compound & symmetry & system & theory & remark & result & experiment \\
\hline
Ca2Al2S2Se3 & P-3m1 & - & rev-vdW-DF2 & - & formation energy -1.51 eV per atom & - \\
GeSc4STe6 & P-3m1 & - & r2SCAN+rVV10 & - & density 5.200 g/cm³; mean distance to the nearest neighbour 2.851 Å; lattice constant a 4.060 Å; mean distance from the Sc site to its 6 nearest neighbours 2.880 Å & - \\
ordered Ta₀.₅Nb₀.₅Mo₆ & R3̄ & - & r²SCAN & - & volume 15.9 Å³ per atom & - \\
AuNiP & P4/nmm & - & RPA@r2SCAN & doubtful: it includes the strain energy of another functional's geometry & formation energy 0.02 eV per atom & - \\
C₂HgN₂Se₂ & P2₁/c & -3% uniaxial strain along [010] & PET-OMAD-S+D3(BJ) (machine-learned potential) & - & energy relative to the unstrained cell 0.950 meV/atom; uniaxial stress, positive in tension -0.578 GPa & - \\
PtPd₃Fe₄ & I4/mmm & spins alternating (100) planes & rMS-RPBEl & doubtful: it includes the strain energy of another functional's geometry & energy relative to the ferromagnetic start 204.2 meV per Fe atom & - \\
Fe₂GaC & P6̄m2 & -3% biaxial strain in the (10-10) plane, other dimensions held & GGA-PBEsol & - & magnetic moment 0.00 μB per atom & - \\
MgGaAlS₃Se & Cc & - & HSE & - & density 3.048 g/cm³; mean distance to the nearest neighbour 2.288 Å; lattice constant a 10.56 Å; lattice constant b 7.893 Å; lattice constant c 7.744 Å; β of the conventional cell 90.91 ° & - \\
ordered Cd₂PdGa₀.₅Al₀.₅ & P6̄m2 & on the lattice of Mg4Pd2GaAl & HSE & - & density of states within about 0.2 eV of the Fermi level 0.186 states/eV per atom & - \\
Ta2NbW2Mo4 & C2/m & - & PBEsol+DMFT & - & largest lasting moment of a d shell in the paramagnet 0.070 μB; largest instantaneous moment of a d shell 1.742 μB; mass enhancement of the quasiparticles 1.050 & - \\
InSiTe₃ & - & sheet, +3% biaxial strain in its plane & HSE & - & theoretical band gap 1.43 eV & - \\
InNbO₄ & P2/c & +1% uniaxial strain along [010] & GGA-PBEsol & - & median energy of the optical transitions 6.553 eV; energy relative to the unstrained cell 0.493 meV/atom; uniaxial stress, positive in tension 1.480 GPa & - \\
SiO2 & Ama2 & at 4 GPa & r²SCAN & - & electron effective mass 0.52 electron masses & SiO2 (amorphous): electron mass = 0.5 m_e (film, tunnelling effective mass, thermally grown thin oxide, Fowler-Nordheim tunnelling) \\
C₁₀H₈N₂ & P2₁/c & +3% uniaxial strain along [001], other dimensions held & r2SCAN+D3(BJ) & doubtful & hole mass (harmonic mean over directions) 3.754 m_e & - \\
KNbS₃ & Amm2 & - & GGA-PBEsol & - & bulk modulus 46 GPa & - \\
Mo3PtS4Te4 & R3m & - & HSE & doubtful: it includes the strain energy of another functional's geometry & formation energy -0.53 eV per atom & - \\
ordered Rb₀.₅K₀.₅P₃ & I422 & - & MACE-MPA-0 (machine-learned potential) & - & formation energy 0.20 eV per atom & - \\
BiTlF₆ & Fm3̄m & +2.4% uniaxial strain along [001] & HSE & - & electron effective mass 0.42 electron masses & - \\
CuReO₄ & I4₁cd & - & PBE0 & - & theoretical smallest direct gap 3.751 eV; shear modulus (Hill average) 10.51 GPa; Young's modulus (Hill average) 28.62 GPa; elastic constant C11 48.74 GPa; elastic constant C12 18.17 GPa; elastic constant C13 32.84 GPa & - \\
C14H20MnN2S10 & P-1 & - & PBEsol+DMFT & - & largest lasting moment of a d shell in the paramagnet 4.814 μB; largest instantaneous moment of a d shell 4.833 μB & - \\
C7H5Cl2NO2 & P-1 & on the lattice of C7H5Br2NO2 & rVV10 & doubtful & electron effective mass 5.88 electron masses & - \\
HgSe & I-43m & - & GGA-PBEsol & - & volume 37.1 Å³ per atom & HgSe (F-43m): volume = 27.98 Å³/atom (diffraction) \\
NbAlRu & Pmma & - & GGA-PBEsol & without LO-TO splitting & highest zone-center phonon 339 cm⁻¹ & - \\
Ni₃AgSb₂Bi & Cm & -1.5% uniaxial strain along [001] & GGA-PBEsol & - & volume 17.6 Å³ per atom & - \\
Rh₃Cu₂Ag₂ & Cmcm & - & r2SCAN+D3(BJ)-ATM & - & magnetic moment 0.07 μB per atom & - \\
VFe₂Pd₆ & Fmmm & - & GGA-PBEsol & doubtful & lowest optical phonon at the zone centre (negative if imaginary) 121.5 cm⁻¹ & - \\
Na₃SiH₇ & P4/mbm & - & PET-MAD-S 1.6 (machine-learned potential) & - & formation energy -0.14 eV per atom & - \\
ordered CdMo₀.₅W₀.₅O₄ & I4̄ & - & r²SCAN & - & volume 12.5 Å³ per atom & - \\
ordered SrYO₂I₀.₅Br₀.₅ & P4mm & - & SevenNet-0 (machine-learned potential) & - & volume 22.2 Å³ per atom & - \\
TaW₂Ag & Fm3̄m & - & OFR2 & doubtful & mean Fermi velocity 2.381 10⁵ m/s & - \\
ordered GeCdSe₀.₅Te₁.₅ & P3m1 & - & DFT-LDA & doubtful: it includes the strain energy of another functional's geometry & formation energy 0.00 eV per atom & - \\
PbGe₂SeTe₂ & Cm & - & DFT-LDA & doubtful: it includes the strain energy of another functional's geometry & formation energy -0.23 eV per atom & - \\